Simulation summary

orthorhombic BaNb2O6 (barium metaniobate) (space group Pmma), (010) biaxial strain, ε∥ = +1.6%, ε⊥ = 0; PBEsol (remark: doubtful); hole mass (harmonic mean over directions): 2.108 m_e
Ti4CoCu8Al3 (space group P4/mmm); SevenNet-l3i5 (machine-learned potential); volume: 13.7 Å³/atom
X2-Y2SiO5 (space group C2/c); r2SCAN; volume: 13.4 Å³/atom [experiment: volume 13.83 Å³/atom (diffraction)]
monoclinic C6H10S2 (space group P21/c); r2SCAN+rVV10; hole mass (harmonic mean over directions): 1.467 m_e
orthorhombic Ni3Zn3Ga2 (space group Pmmm); PBEsol; volume: 12.3 Å³/atom
tetragonal MnRhAu (space group P4/nmm); MACE-MPA-0 (machine-learned potential); volume: 15.8 Å³/atom
trigonal MgCd3Se2Te2 (space group P3m1); MS0; volume: 31.6 Å³/atom
rhombohedral SiCl3 (space group R-3), biaxial ε∥ = -1.6%, (0001) plane; HSE06+D3; electron effective mass: 1.57 m_e
tetragonal ZrGeO4 (zirconium germanate) (space group P4/nbm), (001) biaxial strain, ε∥ = +2%, ε⊥ = 0; rigid-ion Morse (force field); energy relative to the unstrained cell: 14.71 meV/atom; mean in-plane stress, positive in tension: 10.76 GPa
triclinic Rb2AuI3Br2 (space group P-1); HSE06; computed band gap: 0.70 eV
trigonal In3Ag2Co2Sb3 (space group P3m1); r2SCAN; density: 8.140 g/cm³; mean distance to the nearest neighbour: 2.670 Å; lattice constant a: 4.200 Å; lattice constant c: 13.94 Å; mean distance from the Ag site to its 8 nearest neighbours: 2.924 Å
tetragonal AuGaSe2 (space group P42/m); PET-OMat-S (machine-learned potential); volume: 34.6 Å³/atom